DFT results

Crystal  Space group  Case  Method  Remark  Result  measured
ZnGa2Se4  P-42m  -  HLE17  -  calculated Eg 1.73 eV  ZnGa2Se4 (phase not stated): band gap = 2.2 eV (298 K, approximate; structure uncertain)
HfBi2  P4/nmm  -  vdW-DF-cx  -  mean density of states in a window of roughly ±0.4 eV centred on EF 0.396 states/eV per atom  -
orthorhombic PdSi  -  -  SOGGA  -  volume per atom 14.4 Å3/atom  volume = 14.51 Å³/atom (diffraction)
TaS2  -  two-dimensional crystal, bilayer, 0° twist, S atop S  rev-vdW-DF2  -  WF 6.15 eV  -
CdRu2P  Cmcm  -  PET-OMat-S (machine-learned potential)  -  E_form -0.26 eV/atom  -
Hg2SnGeAs4  I-4  -  DFT-LDA  doubtful: it includes the strain energy of another functional's geometry  E_form 0.02 eV/atom  -
TiNiSi-type MnCoGe  -  -  DFT-LDA  -  net magnetic moment μ 1.18 μB per atom  saturation moment per atom = 1.387 μB (polycrystal, 5 K, SQUID magnetometry)
Zr2PdAuGa2  P-3m1  2 + 2 superlattice  DFT (r2SCAN)  -  E_form -0.71 eV/atom  -